First-principles data

crystal, space group, case, functional, remark, result, measured
rock-salt lead selenide, Fm-3m, "neutral lead vacancy, 32-atom cell, Se-rich", SevenNet-l3i5 (machine-learned potential), -, defect formation enthalpy ΔHf 0.43 eV, -
TiVCo2Si2, Pmn21, "neutral silicon-on-cobalt antisite defect (site 2 of 2), 24-atom cell", PBEsol, -, DOS within ~0.4 eV of EF 0.735 states/eV per atom, -
BaAl2Te4, I422, "(100) facet, 16.9 Å film", PBEsol, -, E_vac − E_VBM 5.40 eV, -
HfTiVN3, P3m1, "(11-20) facet, 9.2 Å film", PBE, doubtful, WF 3.25 eV, -
In4GaAs4Sb, R3m, -, PET-OMAD-S (machine-learned potential), -, Voigt–Reuss–Hill shear modulus 26.06 GPa; Young's modulus (Voigt–Reuss–Hill average) 67.10 GPa; elastic stiffness coefficient c11 93.26 GPa; elastic stiffness coefficient c12 34.79 GPa; elastic stiffness coefficient c13 29.21 GPa; elastic stiffness coefficient c33 100.2 GPa, -
Ga2TeSe, P63mc, "two-dimensional (2D) nanosheet, 1 layer", PET-MAD-S 1.6+D3(BJ) (machine-learned potential), -, cleaving energy 0.30 J m-2, -
stishovite (SiO2), P42/mnm, "Ag substituting for Si, 1 in 8", MACE-MPA-0 (machine-learned potential), -, substitution energy 10.29 eV, -
silicon-I, -, "(001) facet, 9.5 Å film, hydrogen-capped", HSE06, -, theoretical minimum direct band gap 1.987 eV, "bulk Si (Fd-3m): smallest direct gap = 3.4 eV (298 K, at Γ)"
SnSiO4, Cmmm, "(010) facet, 6.4 Å film", HSE06@PBE, -, theoretical minimum direct band gap 3.499 eV, -
Al3V3N8, P-6, -, PBE, "doubtful: the average over energy may be far from the value at the Fermi level itself, and can even change the other way", DOS within ~0.4 eV of EF 0.158 states/eV per atom, -
In3GaTe4, I-42m, "(100) facet, 4.1 Å film", LDA, -, conduction band minimum below the vacuum level 4.64 eV, -
MgAlInTiN4, P3m1, -, PBEsol, doubtful, "orientationally averaged electronic relative permittivity εr,∞ 8.333; directionally averaged long-wavelength refractive index 2.887", -
CdZnO2, P3m1, "(11-20) facet, 5.1 Å film", PBEsol, -, theoretical minimum direct band gap 1.135 eV, -
YAlIn2N4, R-3m, -, HSE06, -, theoretical energy band gap 2.67 eV, -
Li3Ag, Fm-3m, "(110) facet, 4.5 Å film", PBE+D4, -, WF 3.12 eV, -
B2 rhodium aluminide, -, -, WC, -, DOS within ~0.4 eV of EF 0.302 states/eV per atom, -
Ga2AlSb3, Imm2, "(100) facet, 4.3 Å film", r2SCAN, -, conduction band minimum below the vacuum level 3.78 eV, -
CoNiCu, -, "(100) surface slab, about 12 Å thick ({0001} on the underlying hexagonal axes)", r2SCAN, -, WF 5.31 eV, -
In5GaTe4Se2, -, two-dimensional (2D) nanosheet, PET-OMat-S (machine-learned potential), -, mixing enthalpy ΔH_mix with respect to In5GaSe6 and In5GaTe6 in the same 2D structure 2.145 meV atom⁻¹, -
A15 Nb3Si, Pm-3n, -, PBEsol, -, cell volume per atom 16.2 Å^3/atom, Nb3Si (Pm-3m): volume = 18.79 Å³/atom (diffraction)
NiFe, Pmma, -, r2SCAN, -, formation enthalpy -0.07 eV per atom, -
Si2GeSn, P3m1, "bismuth atom occupying a tin lattice site (site 2 of 2), 1 in 8", PBEsol, doubtful: it includes the strain energy of another functional's geometry, substitution energy 0.89 eV, -
ScBiO3, R3c, "zirconium atom occupying a scandium lattice site, 1 in 6", r2SCAN, -, theoretical widest band gap in the vicinity of the Fermi level 3.365 eV; theoretical energy gap between occupied and unoccupied states 0.000 eV, -
Sr2CoH6, Fm-3m, "(111) facet, 8.6 Å film", PBE, -, extent of the slab's atomic coordinates along the surface normal 6.293 Å; minimum atomic pair distance r_min 1.612 Å, -